compound & symmetry & system & theory & remark & result & observed \\
\hline
Ag2Cr2TiSe6 & P-31m & (10-10) facet, 16.3 Å film & DFT-r2SCAN & - & magnetic moment 0.55 μB per atom & - \\
SrBeAsH & P4/nmm & neutral As-on-Be antisite, 32-atom cell & DFT-HSE06 & - & calculated gap between filled and empty levels 0.000 eV & - \\
Ca4Cu & P-1 & neutral calcium vacancy (7-fold site), 30-atom cell & vdW-DF-cx & - & density of states within about 0.4 eV of the Fermi level 0.922 states/eV per atom & - \\
ordered SrPd2P1.5Sb0.5 & P-4m2 & cadmium substituting for antimony, 1 in 4 & DFT-r2SCAN & - & lattice constant a 4.326 Å; lattice constant c 10.30 Å; mean distance from the doped site to its 4 nearest neighbours 2.670 Å; change in volume per atom -0.516 % & - \\
MgAl2O4 (magnesium aluminum oxide) & Cmcm & nickel substituting for magnesium, 1 in 6 & DFT-PBEsol & - & net spin moment of the cell 2 μB; largest spin moment on one atom 1.534 μB & - \\
RuO2 & P42/mnm & Cd substituting for Ru, 25% Cd & r²SCAN+rVV10+SOC & doubtful: the average over energy may be far from the value at the Fermi level itself, and can even change the other way & density of states within about 0.4 eV of the Fermi level 0.575 states/eV per atom & - \\
ordered Zr1.75Ti0.25Co & Imma & far pair & DFT-r2SCAN & - & shortest distance between the two Ti atoms 4.567 Å & - \\
GaTaO4 & Pnc2 & neutral Ga-on-Ta antisite, 24-atom cell & GAM & - & calculated widest gap near the Fermi level 3.166 eV; calculated gap between filled and empty levels 0.169 eV & undoped GaTaO4 (P2/c): band gap 4.61 eV (powder, diffuse reflectance) \\